First-principles data

M08-HX predicts that CaCdS3Sr (C2/c) has a calculated smallest direct gap of 5.640 eV.
evGW0@PBEsol gives O8ScSi2Ta (I-4m2) a calculated E_g of 5.97 eV.
DFT (PBEsol) gives CIn2Sc4 (I4/mmm) (at the lattice parameters of Sc4In2O) a density of states N(E) averaged over approximately E_F ± 0.2 eV of 1.057 states/eV per atom.
r2SCAN meta-GGA predicts that C4MoSi2W (P3m1) has a density of states N(E) averaged over approximately E_F ± 0.2 eV of 0.419 states/eV per atom.
PET-OMAD-S (machine-learned potential) gives cotunnite-type F2Pb a volume of 15.8 A^3/atom. In experiments on it, the volume is 15.91 Å³/atom (diffraction).
HSE06 hybrid DFT gives AlMoNb2W2 (C2/m) a volume of 16.2 A^3/atom.
SevenNet-0 (machine-learned potential) predicts that LuO6SbTi (P312) has a volume of 12.4 A^3/atom.
SevenNet-0 (machine-learned potential) gives MgSe2Te3Zn4 (I-4m2) an elastic tensor component C44 of 23.29 GPa, a polycrystalline Poisson's ratio ν (Hill average) of 0.332, an aggregate compressional wave velocity V_P of 3.696 km/s, a polycrystalline transverse sound velocity of 1.856 km/s and a Debye temperature derived from elastic moduli of 204.5 K.
DFT (PBEsol) gives TiHfNi (Fmmm) a bulk elastic modulus of 146 GPa.
B3PW91 gives NaLiBe2P2 (P-3m1) a calculated smallest direct gap of 3.187 eV.
r²SCAN+SOC gives Au2BaInZn (I-4m2) a volume of 24.5 A^3/atom.
r²SCAN+D3(BJ) predicts that S2Sb2Te (R-3m) has a formation energy of -0.18 eV per atom.
r²SCAN+D3(BJ)-ATM+SOC predicts that In4NSb2As (Pm) has a volume of 27.1 A^3/atom.
DFT (PBEsol) predicts that InZn2 (Cmcm) (remark: doubtful) has a b-axis length of 12.72 Å.
rVV10 gives InS3Sb (Cmc2_1) (+1.2% uniaxial strain parallel to [010]) a volume of 25.0 A^3/atom.
HSEsol predicts that CaAlF6 (Fm-3m) has a softest optical mode frequency at q = 0 (negative if unstable) of 51.03 cm⁻¹.
SevenNet-0 (machine-learned potential) gives K2SO3 (P-3m1) a formation energy of -1.76 eV per atom. Measurements on K2SO3 (P-3m1) find a formation enthalpy of -267.7 kcal/mol (291 K).
SevenNet-l3i5 (machine-learned potential) gives Br2Cl4CsHfRb (I-4m2) (remark: doubtful: the cell and its end members may not have kept one structure) a mixing energy relative to Rb2HfCl4Br2 and Cs2HfCl4Br2 in the I4/mmm structure of 1.656 meV atom⁻¹.
HSE03 gives Au4V (I4/mmm) (-1.5% equibiaxial strain in (001)) a calculated E_g of 0.00 eV.
r2SCAN meta-GGA predicts that CuInSTe (I2_12_12_1) (remark: doubtful: the gap is so narrow that the bands may be inverted) has a direction-averaged hole mass m_h (harmonic mean) of 0.128 mₑ.
DFT (PBEsol) predicts that MnPt7 (I4/mmm) has an a of 5.509 Å, a lattice constant c of 7.820 Å, a theoretical density of 19.88 g/cm^3 and an avg. NN distance r_NN of 2.755 Å.
Stillinger-Weber (force field) gives HgCdTe2 (Cm) (remark: without LO-TO splitting) an ω_max(Γ) of 196 cm⁻¹.
DFT (PBEsol) predicts that CaCd2Mg2 (I4/mmm) (remark: without LO-TO splitting) has an ω_max(Γ) of 250 cm⁻¹.
DFT (PBEsol) predicts that MoNb2Ti (Fm-3m) has a Debye temperature derived from elastic moduli of 285.1 K. As measured, MoNb2Ti (alloy, Im-3m) has a Debye temperature of 322 K (calorimetric, T^3 term of low-temperature heat capacity).
r²SCAN+D3(BJ) predicts that Hf2Pt2GaSb (I-42d) has a formation energy of -1.07 eV per atom.
r2SCAN meta-GGA gives LiNbO3-type ZnTiO3 (R3c) (-1.5% uniaxial strain along [0001]) a softest optical mode frequency at q = 0 (negative if unstable) of 127.5 cm⁻¹, a mean electronic dielectric constant ε_∞ of 5.574, a direction-averaged n(0) of 2.361 and a double refraction (n_e − n_o) of -0.154.
DFT-LDA gives zinc-blende MgSe (F-43m) a mean electronic dielectric constant ε_∞ of 4.761, a direction-averaged n(0) of 2.182 and a double refraction (n_e − n_o) of 0.000. When MgSe (phase not stated) is measured, the refractive index is 2.44 (at 589 nm). When MgSe (rock-salt, Fm-3m) is measured, the electronic permittivity is 5.95.
HISS predicts that Au2CdCuSc2 (I4/mmm) has a density of states N(E) averaged over approximately E_F ± 0.4 eV of 0.182 states/eV per atom.
HSE12s gives CHfSiZr (Pmn2_1) a density of states N(E) averaged over approximately E_F ± 0.2 eV of 0.374 states/eV per atom.
SCAN+rVV10 predicts that MgCu2SiS4 (Pmn21) (-1.2% biaxial strain in the (010) plane) has a calculated smallest direct gap of 2.330 eV. In experiments on unstrained MgCu2SiS4 (Pmn21), the band gap is 3.2 eV (powder, UV/Vis/NIR diffuse reflectance).
SevenNet-l3i5 (machine-learned potential) gives Ba4MgSe5 (R-3m) a volume of 33.4 A^3/atom.
r²SCAN+D3(BJ) predicts that La3In2Ga (P-3m1) (+1.5% uniaxial strain along [11-20]) has a volume of 29.2 A^3/atom.